Q: What does MS1 give for the $\mathrm{Ba_{K}}$ defect (next to 4 K, 3 Mg and 4 Sn) in K$_4$MgCdSn$_2$ (space group P-6m2) (1/16 substitution) (remark: doubtful: it includes the strain energy of another functional's geometry)?
A: The substitutional energy is -0.53 eV.

Q: What does GGA-PBEsol give for Ca2MgPd2 (space group Immm)?
A: The formation energy is -0.63 eV/atom.

Q: What does GGA-PBEsol give for a (100)-oriented surface of TeSe$_5$ (space group C2) (10.5 Å thin film)?
A: The average nearest-neighbour interatomic distance is 2.470 Å, the slab thickness d between the centres of the outermost atoms is 9.476 Å and the min. internuclear distance is 2.365 Å.

Q: What does HSE give for a (111)-oriented surface of Ni$_8$N (space group Fm-3m) (4.1 Å thin film) (remark: doubtful)?
A: The largest single-site spin moment (m$_{max}$) is 0.989 μB.

When undoped ZnTe (phase not stated) is measured, the band gap is 2.26 eV (300 K, direct; zincblende and wurtzite not distinguished).
Task: estimate the r2SCAN+rVV10 result for the $\mathrm{Cr_{Zn}}$ defect in ZnTe (space group P6$_4$22) (1/12 substitution).
Answer: theoretical width of the largest electronic gap close to E$_F$ 0.255 eV and theoretical E$_{LUMO}$ − E$_{HOMO}$ 0.077 eV

Q: What does optB88-vdW give for the $\mathrm{V_{Cu}}^{×}$ defect (next to 3 Al, 10 Cu and 1 Ru) in RuNiCu$_9$Al (space group P3m1) (36-atom supercell, elemental reference states) (remark: doubtful: it includes the strain energy of another functional's geometry)?
A: The defect formation enthalpy ΔH$_f$ is 0.32 eV.

Q: What does HSE give for Li$_2$MgZrSe$_3$S (space group Pm)?
A: The harmonic average of the effective mass of holes over crystal directions is 0.567 m_e.

Task: estimate the r2SCAN+D3(BJ) result for IrSnS4 (space group P2/m).
Answer: cell parameter a 5.033 Å, unit-cell edge length b 3.619 Å, unit-cell edge length c 6.332 Å, density 6.323 g/cc, average nearest-neighbour interatomic distance 2.398 Å and β (conventional cell) 90.38 deg

Q: What does HSE give for RbTl2NbSe4 (space group I-42m)?
A: The onset of the high-absorption region (α ≥ 10/μm) is 3.059 eV, the reflectance at 589 nm is 22.07 %, the refractive index at a wavelength of 589 nm is 2.772, the extinction coefficient κ (λ = 589 nm) is 0.000, the refractive index at a wavelength of 193 nm is 1.627 and the extinction coefficient κ (λ = 193 nm) is 1.845.

Q: What does PET-OMat-S (machine-learned potential) give for Ba3In2Ge4 (space group C2/m) (remark: without LO-TO splitting)?
A: The highest optical phonon frequency at Γ is 177 1/cm.

Task: estimate the HSE result for Sc3Hf2NbN6 (space group C2/m) (remark: doubtful: it includes the strain energy of another functional's geometry).
Answer: formation energy -1.87 eV/atom

Measurements on SnO2 (rutile, P42/mnm) find a bulk modulus of 218 GPa (K' fixed at 7).
Q: What does MACE-MPA-0 (machine-learned potential) give for SnO$_2$ (space group Fd-3m)?
A: The bulk modulus B$_0$ is 71 GPa.

Measurements on Bi2OS2 (P4/nmm) find a band gap of 0.99 eV (tetragonal layered, CeOBiS2 type, powder, diffuse reflectance).
Task: estimate the PBEsol+D3 result for Bi$_2$OS$_2$ (space group P4/nmm).
Answer: theoretical width of the largest electronic gap close to E$_F$ 0.880 eV and theoretical E$_{LUMO}$ − E$_{HOMO}$ 0.880 eV

Q: What does r2SCAN+D3(BJ)-ATM+SOC give for the $\mathrm{Si_{Al}}$ defect in HfRhPtAl (space group I-4m2) (1/8 substitution)?
A: The N(E) within ~0.4 eV of E$_F$ is 0.422 states/eV per atom.

Q: What does r²SCAN give for a (100)-oriented surface of LaPtAlSi$_2$ (space group I4mm) (10.9 Å thin film)?
A: The N(E) within ~0.2 eV of E$_F$ is 0.341 states/eV per atom.

Task: estimate the GGA-PBEsol result for the $\mathrm{Li_{Pd}}$ defect (site 1 of 4) in CrPd$_9$Ag$_2$ (space group P4/mmm) (1/18 substitution) (remark: not the ground state).
Answer: cell parameter a 3.886 Å, unit-cell edge length c 11.60 Å, ⟨d⟩ from the doped site to its 12 NNs 2.664 Å and relative variation of the volume per atom -0.752 %